crystal	space group	case	method	remark	result	experiment
LiNbRuPb intermetallic	F-43m	-	r2SCAN meta-GGA	-	softest optical mode frequency at q = 0 (negative if unstable) 154.8 cm⁻¹	-
TaNb5P6	Amm2	-	PET-OMat-S (machine-learned potential)	without LO-TO splitting	highest-frequency Γ mode without LO–TO splitting 402 cm⁻¹	-
Co2CuIn2 intermetallic	I4/mmm	+2.4% uniaxial strain along [100], other dimensions held	vdW-DF2	-	average DOS within approximately ±0.2 eV of the Fermi level 0.934 states/eV per atom; spin polarisation near the Fermi level -62.30 %; maximum atom-resolved spin moment 1.412 Bohr magnetons	-
Rb3KZn2Pb2 intermetallic	Pm	-1.5% biaxial strain in the (001) plane	r2SCAN meta-GGA	-	a-axis lattice constant 6.803 angstrom; unit cell dimension b 6.588 angstrom; c-axis lattice parameter 7.321 angstrom; calculated density 4.456 g/cc; average distance from each atom to its closest neighbor 3.230 angstrom; distance from zinc to the closest atom in its first coordination shell 2.654 angstrom	-
manganese zinc fluoride MnZnF4	Pnc2	-	HSE06 hybrid DFT	not the ground state	enthalpy of formation -2.70 eV atom⁻¹	-
LuPd5Al4	P4/mmm	-	rev-vdW-DF2	doubtful: it includes the strain energy of another functional's geometry	enthalpy of formation -0.86 eV atom⁻¹	-
As2TeZn	R3m	+1% biaxial strain in the (0001) plane, other dimensions held	HSE06+D3	doubtful	me* 0.23 m_e	-
Fe4GaIr2Ru2Ti4Zn3	Fmm2	-	r2SCAN meta-GGA	doubtful	cell volume per atom 13.7 Å³ per atom	-
Cl2PtS	P-1	-1.2% biaxial strain in the (100) plane	DD-RSH-CAM	-	calculated energy gap 3.50 eV	-
Cd2Mg2SeTe3	P3m1	-	B1WC	-	calculated energy gap 2.11 eV	-
RhCo4NiGa2 intermetallic	R-3m	-	SevenNet-l3i5 (machine-learned potential)	-	cell volume per atom 12.0 Å³ per atom	-
sodium tantalum fluoride Na3TaF8	C2/c	-1% biaxial strain in the (100) plane	PET-OMat-S+D3(BJ) (machine-learned potential)	-	strain energy 0.582 meV atom⁻¹; average in-plane stress (tensile positive) -0.772 GPa	-
As2Bi4Se3	P-3m1	-	DFT-LDA	-	me* 0.09 m_e	-
manganese nickel fluoride MnNiF6	R-3	-	r2SCAN meta-GGA	-	me* 4.18 m_e	-
BaCaGeS4	P21/m	-3% uniaxial strain along [100]	r2SCAN meta-GGA	-	a-axis lattice constant 6.454 angstrom; unit cell dimension b 6.797 angstrom; c-axis lattice parameter 8.491 angstrom; calculated density 3.547 g/cc; average distance from each atom to its closest neighbor 2.411 angstrom; distance from calcium to the closest atom in its first coordination shell 2.817 angstrom	-
FePd4Co4 intermetallic	C2/m	-	DFT (PBEsol)	-	calculated density 10.50 g/cc; average distance from each atom to its closest neighbor 2.512 angstrom; a-axis lattice constant 8.210 angstrom; unit cell dimension b 3.719 angstrom; c-axis lattice parameter 7.797 angstrom; lattice angle β of the conventional cell 107.6 deg	-
GeSb4Se7	P-3m1	-	r2SCAN meta-GGA	-	calculated min. direct gap 0.238 eV	-
vanadium nickel silicide VNiSi	Pnma	-	rMS-RPBEl	-	calculated energy gap 0.00 eV	-
rhombohedral perovskite CuLaO3	-	+0.5% biaxial strain in the (0001) plane	r2SCAN meta-GGA	-	a-axis lattice constant 5.524 angstrom; c-axis lattice parameter 13.11 angstrom; calculated density 7.205 g/cc; average distance from each atom to its closest neighbor 2.058 angstrom; distance from copper to the closest atom in its first coordination shell 1.955 angstrom; largest Cu–ligand distance in the first coordination shell 1.955 angstrom	unstrained CuLaO3 (trigonal, R-3c): a = 5.499, c = 13.217 Å
Hg3MgS2Se2	Fmm2	-	HSE06 hybrid DFT	-	cell volume per atom 26.9 Å³ per atom	-
N	P63/mmc	-	HSE06+D3	-	calculated energy gap 9.24 eV	N2 (Pa-3): optical gap 8.5 eV (film, 6 K, VUV absorption)
cadmium aluminum oxide Cd2Al2O5	R3m	-	r2SCAN meta-GGA	-	reciprocal of the direction-averaged inverse hole effective mass 2.636 m_e	-
Sb2AsS2	C2/m	+2.25% biaxial strain in the (001) plane	DFT-LDA	doubtful: the gap is so narrow that the bands may be crossed or inverted	calculated min. direct gap 0.195 eV	-
titanium niobium silicide Ti3NbSi2	Fmm2	-	r2SCAN meta-GGA	-	enthalpy of formation -0.72 eV atom⁻¹	-